the francium cadmium chloride FrCdCl3 (#194) was studied in HSEsol, where its calculated largest Eg near the Fermi energy equals 4.886 eV and its calculated HOMO-LUMO energy gap ΔEHL equals 4.886 eV.
A 2D sheet of matlockite-type PbFI (1L) was studied in GW (G₀W₀@r2SCAN), where its calculated lowest direct bandgap equals 4.460 eV.
Within r2SCAN, the Cd4ZnSe2Te3 (11-20) surface (#160) (t_film = 6.6 Å) is found to have a valence band maximum below the vacuum level of 5.66 eV.
The neutral Mo vacancy in a sheet of MnTeMoO6 (36-atom simulation cell) was studied in PBEsol, where its net μ_spin per cell equals 20 μ_B and its largest local spin magnetic moment μ_spin equals 4.052 μ_B.
The (0 0 1) face of magnesium manganese fluoride MgMnF4 (#15) (t_film = 3.6 Å) was studied in r2SCAN, where its largest local spin magnetic moment μ_spin equals 4.414 μ_B.
Br substituting for Te in Cd7S3Se2Te2 (Imm2) (1 in 4) was studied in SevenNet-0 (machine-learned potential), where its energy of substitution equals -0.66 eV.
Within PBEsol, intermetallic Fe4Rh4Ni5 (#2) is found to have a DOS within ~0.4 eV of EF of 1.157 states/eV per atom, a spin polarization around the Fermi energy of -15.21 % and a largest local spin magnetic moment μ_spin of 2.788 μ_B.
Within PBEsol, RhAuCuZn (F-43m) (remark: without LO-TO splitting) is found to have a maximum zone-center phonon frequency (no LO-TO splitting) of 210 cm⁻¹.
A 2D sheet of GeBiSbTe4 (#6) (thickness of 2 layers) was studied in r2SCAN+rVV10, where its cleaving energy equals 0.33 J/m2.
the intermetallic Ca2Ga3Al (0 1 0) surface (#8) (t_film = 6.7 Å) was studied in r2SCAN (remark: doubtful), where its DOS within ~0.2 eV of EF equals 0.484 states/eV per atom.
A15 V3Si (Pm-3n) was studied in optPBE-vdW, where its DOS within ~0.4 eV of EF equals 1.300 states/eV per atom.
Li2MgZrSe3S (#6) was studied in PBEsol, where its reciprocal of the direction-averaged inverse hole effective mass equals 0.503 m_e, its G_Hill equals 31.44 GPa, its aggregate Young's modulus Y (VRH) equals 77.97 GPa, its highest Γ-point phonon frequency of the simulation cell equals 332.7 cm⁻¹, its mixing energy relative to Li2MgZrSe4 and Li2MgZrS4 in the P2/m structure equals 10.10 meV/atom and its Hill-averaged Poisson ratio equals 0.240.
Within HSE06, Au incorporated on the Al sublattice (next to 10 Al and 2 Mo) in intermetallic MoAl5 (#15) (1 out of 30) is found to have a DOS within ~0.4 eV of EF of 0.153 states/eV per atom.
Within PET-MAD-S 1.6+D3(BJ) (machine-learned potential), the magnesium zinc titanium oxide MgZnTi2O6 (#146) is found to have a Debye characteristic temperature from elastic data of 644.4 K.
Within r2SCAN, Cd8S3O2SeTe2 (Pmm2) (remark: doubtful: the cell and its end members may not have kept one structure) is found to have a mixing energy relative to Cd8S5SeTe2 and Cd8O5SeTe2 in the Pmm2 structure of 51.42 meV/atom.
Within PET-OMat-S (machine-learned potential), a neutral Co vacancy (12-fold site) in Co7P4 (P-6m2) (33-atom cell, Co-rich) is found to have a defect formation enthalpy ΔHf of -0.49 eV.
NbW3Se6Te2 (Pm) was studied in rMS-RPBEl, where its DOS within ~0.4 eV of EF equals 0.311 states/eV per atom.
Within PBEsol, the strontium bismuth oxide SrBi2O6 (#162) is found to have a mean atomic volume of 16.0 Å³ per atom. As measured, it has a volume of 15.77 Å³/atom (diffraction).
Within SOGGA, Ta incorporated on the Hf sublattice (site 1 of 2) in Hf4ZnC2Sb (#187) (1 out of 16) is found to have an energy of substitution of 0.75 eV.
The (10-10) surface of Hf3AuCu2Zn3 (P-62m) (6.0 Å film) was studied in r2SCAN, where its average distance from each atom to its closest neighbor equals 2.594 Å, its distance between the top and bottom atomic planes of the slab equals 4.533 Å and its minimum interatomic distance equals 2.507 Å.
The (0 1 0) face of barium thorium copper sulfide Ba2ThCu2S5 (#12) (t_film = 4.1 Å) was studied in PET-MAD-S 1.6 (machine-learned potential), where its surface formation energy equals 0.65 J/m2.
Within r2SCAN, the iron cobalt boride FeCo2B (#33) is found to have a calculated band gap Eg of 0.00 eV.
Within r2SCAN, Zr incorporated on the Sc sublattice (8-fold site) in intermetallic Sc4IrPt2Zn (#166) (1 out of 16) is found to have a DOS within ~0.4 eV of EF of 0.562 states/eV per atom.
Within HSE06, the (001) surface of rock-salt KBr (Fm-3m) (13.1 Å film) is found to have an electron affinity of 1.31 eV. In experiments on KBr (Fm-3m), the electron affinity is 0.9 eV (published photoelectric threshold minus luminescence-excitation gap).
intermetallic AuCu3In (#15) was studied in PBEsol, where its DOS within ~0.4 eV of EF equals 0.277 states/eV per atom.
Within vdW-DF3-opt2, a (101)-oriented film of hafnium silicide Hf3Si2 (~8 Å thick) is found to have a vacuum work function of 4.01 eV.
Within r2SCAN, Mg3BN3 (P4/mmm) is found to have a calculated band gap Eg of 0.63 eV.
The neutral Ag vacancy (site 3 of 3) in intermetallic YAg9Bi2 (#2) (36-atom simulation cell) was studied in r2SCAN, where its DOS within ~0.4 eV of EF equals 0.397 states/eV per atom.
Lu incorporated on the Sc sublattice in Sc2NO (#166) (1 out of 26) was studied in HSE06, where its DOS within ~0.4 eV of EF equals 0.213 states/eV per atom.
Within SG4, Sr2N2Cl (#15) is found to have a DOS within ~0.4 eV of EF of 0.400 states/eV per atom.
the intermetallic CaMgAuIn (0 1 0) surface (#36) (t_film = 10.4 Å) was studied in LDA, where its vacuum work function equals 2.27 eV.
Within vdW-DF, the neutral H vacancy (site 2 of 4) in α′-AlH3 (72-atom simulation cell) is found to have a calculated largest Eg near the Fermi energy of 1.645 eV and a calculated HOMO-LUMO energy gap ΔEHL of 0.992 eV. In the lab, undoped AlH3 (R-3c) shows an optical gap of 3.72 eV (powder, UV-vis diffuse reflectance absorption edge).